First-principles data

Q: What does TPSS give for ZnCo2Ga [Fm-3m, No. 225]?
A: The formation energy is -0.2 eV/atom.

Task: estimate the LAK result for ZrInAl2 [P4/mmm, No. 123] (remark: doubtful).
Answer: mean Fermi velocity 6.616 10⁵ m/s

Task: estimate the r2SCAN+D4 result for strontium phosphide [C2/m, No. 12].
Answer: formation energy -1.3 eV/atom
As measured, Sr3P2 (phase not stated) has a formation enthalpy of -152 kcal/mol, or -1.32 eV/atom (298 K).

Task: estimate the r2SCAN result for YZnSbO [R-3m, No. 166].
Answer: formation energy -1.8 eV/atom

Task: estimate the HSE06 result for Cs3OI [Pm-3m, No. 221].
Answer: electron effective mass 0.34 m_e

Q: What does r2SCAN give for InGa2AlSb4 [Amm2, No. 38]?
A: The electron effective mass is 0.04 m_e.

Q: What does PBEsol on HSE06 bands with spin–orbit coupling give for SiGe [P-6m2, No. 187]?
A: The hole mobility at 300 K (along c) is 2060 cm²/(V s).

Task: estimate the PBEsol result for YMn2Sn2 [Fmmm, No. 69].
Answer: magnetic moment 0.9 μB/atom

Q: What does r2SCAN+D4 give for Zn2CdAl2Se6 [P1, No. 1] (remark: doubtful: it includes the strain energy of another functional's geometry)?
A: The formation energy is -0.9 eV/atom.

Task: estimate the HSE06 result for CsK3Cl4 [Cmmm, No. 65].
Answer: longest distance from Cl to its first shell of neighbours 3.392 Å

Task: estimate the TPSSh result for KRbTl2O2 [Cm, No. 8].
Answer: calculated band gap 1.9 eV

Task: estimate the PBEsol result for Ge8SiC [Imm2, No. 44] ((001)-plane biaxial strain: -2.4%).
Answer: density of states within about 0.2 eV of the Fermi level 0.112 states/eV per atom, energy relative to the unstrained cell 11.30 meV/atom and mean in-plane stress, positive in tension -3.863 GPa

Q: What does r2SCAN+SOC give for V3Mo3Al2C4 [P-3m1, No. 164] (keeping the Ta3Mo3Al2C4 lattice)?
A: The density of states within about 0.4 eV of the Fermi level is 0.728 states/eV per atom.

Task: estimate the r2SCAN result for CuCdAlTe3 [Cm, No. 8] (remark: without LO-TO splitting).
Answer: highest zone-center phonon 324 cm-1

Q: What does r2SCAN+D3(BJ) give for NbS2IBr [P-1, No. 2] (remark: without LO-TO splitting)?
A: The highest zone-center phonon is 593 cm-1.

Q: What does HSE06 give for SiN2 [Pa-3, No. 205] ((001)-plane biaxial strain: -1.2%)?
A: The calculated band gap is 6.9 eV.

Task: estimate the r2SCAN result for iridium triantimonide [Im-3, No. 204].
Answer: lowest optical phonon at the zone centre (negative if imaginary) 85.47 cm⁻¹, mean lattice thermal conductivity at 300 K 17.32 W/(m K) and mean lattice thermal conductivity at 300 K with a single isotope of each element 17.51 W/(m K)
As measured, it has a thermal conductivity of 17.7 W/(m K) (skutterudite, polycrystal, 298 K, hot-pressed).

Task: estimate the HSE06 result for cesium hexabromoniobate(V) [R-3m, No. 166] (keeping the CsNbCl6 lattice).
Answer: calculated smallest direct gap 2.162 eV

Task: estimate the optB86b-vdW result for Mg2CoCu3 [R-3m, No. 166].
Answer: volume 14 Å³/atom

Q: What does DD-r2SCANH give for zinc cyanamide [I-42d, No. 122] (-1% uniaxial deformation along [110])?
A: The calculated band gap is 6.1 eV.
Experiment gives unstrained ZnCN2 (I-42d) a band gap of 4.32 eV (indirect gap).

Task: estimate the MACE-MPA-0 (machine-learned potential) result for In2ScAl2N5 [R3m, No. 160].
Answer: elastic constant C44 49.38 GPa, Poisson's ratio (Hill average) 0.313, longitudinal speed of sound in a polycrystal 6.659 km/s, transverse speed of sound in a polycrystal 3.476 km/s and elastic Debye temperature 485.6 K

Task: estimate the PBEsol result for V3W5 [Im-3m] (+1.5% biaxial strain in the (110) plane, other dimensions held) (remark: without LO-TO splitting).
Answer: highest zone-center phonon 290 cm-1

Q: What does PET-OMAD-S (machine-learned potential) give for ZrAgSi [P-6m2]?
A: The bulk modulus is 134 GPa.

Q: What does PBEsol give for CaHfPt2 [P4/mmm, No. 123]?
A: The bulk modulus is 108 GPa.